Experimentally, Ag2S (α, acanthite, P21/c) has a band gap of 0.9 eV (300 K, direct). We ran hybrid DFT (HSE06) on orthorhombic Ag2S in Cmcm, orthorhombic and found that its calculated lowest direct bandgap is 1.05 eV.
We ran r²SCAN+rVV10 on KNb3O8 in Pmmn and found that its calculated lowest direct bandgap is 3.32 eV.
In experiments on AgI (wurtzite, P63mc), the band gap is 2.8 eV (300 K). We ran hybrid DFT (HSE06) on AgI in P3m1 and found that its calculated lowest direct bandgap is 2.63 eV.
We ran DFT (r2SCAN) on orthorhombic HgCr2Se3S in Imm2, orthorhombic and found that its calculated lowest direct bandgap is 0.20 eV.
We ran hybrid DFT (HSE06) on monoclinic Bi2Ge5S8 in Cm, monoclinic and found that its calculated lowest direct bandgap is 1.63 eV.
When orthorhombic RaBiO2I in Cmcm, orthorhombic is calculated with hybrid DFT (HSE06), the calculated lowest direct bandgap is 4.05 eV.
We ran hybrid DFT (HSE06) on triclinic KNaPtAs2 in P-1, triclinic and found that its calculated lowest direct bandgap is 1.45 eV.
When trigonal PdBrF in P3m1, trigonal is calculated with DFT (r2SCAN), the calculated lowest direct bandgap is 1.26 eV.
We ran hybrid DFT (HSE06) on tetragonal HgZn(SeCN)4 in I-4, tetragonal and found that its calculated lowest direct bandgap is 3.65 eV.
When K6AgO2Cl in P4/mmm is calculated with hybrid DFT (HSE06), the calculated lowest direct bandgap is 1.87 eV, the D_calc is 2.35 g/cc and the energy above the convex hull of competing phases is 33 meV/atom.
Experimentally, MgAl2S4 (Pnma) has an optical gap of 4.33 eV (at 13 K, by optical absorption, on a single crystal). We ran hybrid DFT (HSE06) on tetragonal MgAl2S4 in I-4, tetragonal and found that its calculated lowest direct bandgap is 4.57 eV, its D_calc is 2.19 g/cc and its energy above the convex hull of competing phases is 9 meV/atom.
When rhombohedral Ni2ScRuO6 in R3, rhombohedral is calculated with r²SCAN+U, the calculated lowest direct bandgap is 1.05 eV.
We ran r²SCAN+rVV10 on rhombohedral TlOBr in R-3m, rhombohedral and found that its calculated lowest direct bandgap is 0.69 eV.
When Ge4TeSe3 in P3m1 is calculated with hybrid DFT (HSE06), the calculated lowest direct bandgap is 0.24 eV.
When tetragonal KLaF4 in I41/amd, tetragonal is calculated with r²SCANh, the calculated lowest direct bandgap is 8.81 eV, the D_calc is 4.15 g/cc and the energy above the convex hull of competing phases is 22 meV/atom.
In the lab, SrBiO2Cl (Cmcm) shows a band gap of 3.5 eV (powder). We ran hybrid DFT (HSE06) on orthorhombic SrBiO2Cl in Cmmm, orthorhombic and found that its calculated lowest direct bandgap is 3.90 eV.
When tetragonal BiF3 in I-4, tetragonal is calculated with hybrid DFT (HSE06), the calculated lowest direct bandgap is 5.67 eV.
When triclinic Rb4NiO5 in P-1, triclinic is calculated with r²SCAN+U, the calculated lowest direct bandgap is 0.12 eV.
We ran hybrid DFT (HSE06) on tetragonal HBO in I41md, tetragonal and found that its calculated lowest direct bandgap is 9.55 eV.
We ran DFT (r2SCAN) on monoclinic CsPO3 in P21/c, monoclinic and found that its calculated lowest direct bandgap is 6.09 eV.
When rhombohedral Sr3W2O9 in R-3m, rhombohedral is calculated with hybrid DFT (HSE06), the calculated lowest direct bandgap is 4.04 eV.
When orthorhombic HgAlF5 in Immm, orthorhombic is calculated with hybrid DFT (HSE06), the calculated lowest direct bandgap is 5.10 eV.
In experiments on FeVO4 (phase I, P-1), the band gap is 2.1 eV. When orthorhombic FeVO4 in C2221, orthorhombic is calculated with r²SCAN+U, the calculated lowest direct bandgap is 2.85 eV.
We ran hybrid DFT (HSE06) on orthorhombic BiTaO3S in Cmcm, orthorhombic and found that its calculated lowest direct bandgap is 1.33 eV.